{"formula": "intermetallic SrPd2Al3", "sg": "P6/mmm, hexagonal", "case": "keeping the SrCu2Al3 lattice", "xc": "PBEsol", "lowest Γ-point phonon frequency excluding acoustic modes (imaginary reported as negative) [cm^-1]": 107.6}
{"formula": "W3Ta", "sg": "Pmm2", "xc": "EAM (force field)", "lowest Γ-point phonon frequency excluding acoustic modes (imaginary reported as negative) [cm^-1]": 98.72}
{"formula": "intermetallic MoNi2", "sg": "Fd-3m, cubic", "xc": "PET-OMat-S (machine-learned potential)", "lowest Γ-point phonon frequency excluding acoustic modes (imaginary reported as negative) [cm^-1]": 99.33}
{"formula": "Na2Mg2PSb", "sg": "P4mm", "xc": "PBEsol", "lowest Γ-point phonon frequency excluding acoustic modes (imaginary reported as negative) [cm^-1]": 74.05}
{"formula": "intermetallic Zr5Zn", "sg": "P-62m, hexagonal", "case": "shear strain of +0.75% between the [1-100] and [11-20] directions", "xc": "PBEsol", "lowest Γ-point phonon frequency excluding acoustic modes (imaginary reported as negative) [cm^-1]": 66.66}
{"formula": "intermetallic Ta4Mn", "sg": "I4/m, tetragonal", "xc": "r²SCAN", "lowest Γ-point phonon frequency excluding acoustic modes (imaginary reported as negative) [cm^-1]": 119.0}
{"formula": "Ag2CdSiSSe3", "sg": "Cm", "xc": "r²SCAN", "lowest Γ-point phonon frequency excluding acoustic modes (imaginary reported as negative) [cm^-1]": 29.58}
{"formula": "InGa3P3Sb", "sg": "P3m1", "xc": "SevenNet-0 (machine-learned potential)", "lowest Γ-point phonon frequency excluding acoustic modes (imaginary reported as negative) [cm^-1]": 37.72}
{"formula": "scheelite-type barium tungstate", "sg": "I41/a, tetragonal", "case": "+3% (001) biaxial strain", "xc": "PBEsol", "lowest Γ-point phonon frequency excluding acoustic modes (imaginary reported as negative) [cm^-1]": 65.80, "orientationally averaged electronic relative permittivity εr,∞": 3.492, "long-wavelength refractive index n∞ averaged over polarisation directions": 1.869, "extraordinary minus ordinary refractive index": 0.002, "expt.": "unstrained BaWO4 (I41/a): refractive index = 1.84"}
{"formula": "Zr2BiSb", "sg": "R3m", "case": "-0.75% uniaxial strain along [0001]", "xc": "PBEsol", "lowest Γ-point phonon frequency excluding acoustic modes (imaginary reported as negative) [cm^-1]": 107.8}
{"formula": "In3Ga3Sb2P4", "sg": "Cm", "case": "-1.6% biaxial strain in the (001) plane", "xc": "PBEsol", "lowest Γ-point phonon frequency excluding acoustic modes (imaginary reported as negative) [cm^-1]": 24.93}
{"formula": "TlAuI2 (thallium gold iodide)", "sg": "C2/m, monoclinic", "case": "-0.5% strain applied along the [001] axis", "xc": "PBEsol", "lowest Γ-point phonon frequency excluding acoustic modes (imaginary reported as negative) [cm^-1]": 27.20, "orientationally averaged electronic relative permittivity εr,∞": 6.612, "long-wavelength refractive index n∞ averaged over polarisation directions": 2.571}
{"formula": "ReSnS2Se2", "sg": "P-6m2, hexagonal", "xc": "r2SCAN+rVV10", "lowest Γ-point phonon frequency excluding acoustic modes (imaginary reported as negative) [cm^-1]": 17.46}
{"formula": "RbLi2ScSb2 (rubidium lithium scandium antimonide)", "sg": "P-3m1, trigonal", "xc": "MACE-MPA-0 (machine-learned potential)", "lowest Γ-point phonon frequency excluding acoustic modes (imaginary reported as negative) [cm^-1]": 46.73}
{"formula": "ordered Hg0.5Zn0.5Se", "sg": "Cm, monoclinic", "case": "4 GPa", "xc": "PET-MAD-S 1.6 (machine-learned potential)", "lowest Γ-point phonon frequency excluding acoustic modes (imaginary reported as negative) [cm^-1]": 10.46}
{"formula": "SiC", "sg": "Cmmm", "xc": "PET-MAD-S 1.6+D3(BJ) (machine-learned potential)", "lowest Γ-point phonon frequency excluding acoustic modes (imaginary reported as negative) [cm^-1]": 279.8}